According to r2SCAN+D3(BJ), Ga3BP3Sb in Amm2, no. 38 has a V/N of 19 Å3/atom. At the PET-OMat-S (machine-learned potential) level, rubidium hexachlorohafnate (Rb2HfCl6) in P-3m1, no. 164 shows a V/N of 31 Å3/atom. At the PBEsol level, ordered Ga1.5Al0.5PBi in P3m1, no. 156 shows a V/N of 25 Å3/atom. At the r2SCAN level, YSc2In2N5 in R-3m, no. 166 ((0001) in-plane biaxial strain of -2.25%) shows a V/N of 12 Å3/atom. According to PBEsol, NiIn4 in Pm-3m, no. 221 has a V/N of 24 Å3/atom. According to PBEsol, Pb2SnS2Te in P-3m1, no. 164 has a V/N of 27 Å3/atom. At the PET-OMat-S (machine-learned potential) level, aluminium arsenide (AlAs) in P42/mnm, no. 136 shows a V/N of 25 Å3/atom. Measurements on AlAs (F-43m) find a volume of 22.67 Å³/atom (diffraction). According to PBEsol, Ti4Nb3MoN4 in I4mm, no. 107 has a V/N of 12 Å3/atom. According to HSE12, ordered Mg0.25Hg0.75S in P-43m, no. 215 has a V/N of 25 Å3/atom. At the r2SCAN+D3(BJ) level, K2ThI6 in P-31m, no. 162 shows a V/N of 49 Å3/atom. At the GFN1-xTB (tight binding) level, Ni3PdSi8 in Pm-3m, no. 221 shows a V/N of 16 Å3/atom. According to rVV10, ordered Sn0.4Ge0.6Se0.2Te0.8 in R3m, no. 160 has a V/N of 30 Å3/atom. At the r2SCAN level, B2 CoFe in Pm-3m shows a V/N of 11 Å3/atom. In experiments on it, the volume is 11.66 Å³/atom (diffraction). At the r2SCAN+D4 level, Cd3Zn4Se7 in R3m shows a V/N of 25 Å3/atom. At the GAM level, half-Heusler TiPtGe shows a V/N of 18 Å3/atom. According to PBEsol, NaVCl3 in P63/mmc (remark: not the ground state; doubtful: it relaxed to a cell whose proportions differ from the given one's by over 8%) has a V/N of 22 Å3/atom. At the TPSS level, KAuC2 in P42/mmc, no. 131 shows a V/N of 27 Å3/atom. According to PBEsol, ordered K0.5Li0.5MgAs in P4mm, no. 99 has a V/N of 25 Å3/atom. According to LDA, CaCd5As4 in P-3m1, no. 164 has a V/N of 22 Å3/atom. According to PBEsol, Dy2Ni2Te in P-6m2 has a V/N of 22 Å3/atom. According to PET-OMat-S (machine-learned potential), Ga6AlP5As2 in R3m, no. 160 has a V/N of 22 Å3/atom. At the SevenNet-l3i5 (machine-learned potential) level, CdAlGeN3 in P21, no. 4 shows a V/N of 12 Å3/atom. According to PBEsol, platinum digermanide (PtGe2) in Pnnm, no. 58 ((001) in-plane biaxial strain of -2%) has a V/N of 17 Å3/atom. As measured, unstrained PtGe2 (Pnnm) has a volume of 17.39 Å³/atom (diffraction). At the HSE12s level, ordered Ba0.5Sr0.5Sn0.5Ge0.5 in Amm2, no. 38 shows a V/N of 34 Å3/atom. According to r2SCAN+rVV10, NiSe6Br2 in P-1, no. 2 has a V/N of 26 Å3/atom. At the HISS level, Nb2Ru in Fmmm, no. 69 shows a V/N of 16 Å3/atom. According to vdW-DF3-opt1, Sn2PbSi5 in P-42m, no. 111 (uniaxial [001] strain of -0.75%) has a V/N of 26 Å3/atom. At the PBEsol level, MgAs2O6 in C2/m, no. 12 shows a V/N of 12 Å3/atom. According to r2SCAN, K2NaNbO8 in I-42m, no. 121 has a V/N of 14 Å3/atom. At the MACE-MPA-0 (machine-learned potential) level, Sr2AuO2Br in R-3m, no. 166 shows a V/N of 24 Å3/atom. At the PBEsol level, RbMg3ZnPAs2 in Pmm2 shows a V/N of 24 Å3/atom. According to HSE12s, BaZnSi in P63/mmc, no. 194 has a V/N of 27 Å3/atom. When BaZnSi (P63/mmc) is measured, the volume is 26.90 Å³/atom (diffraction).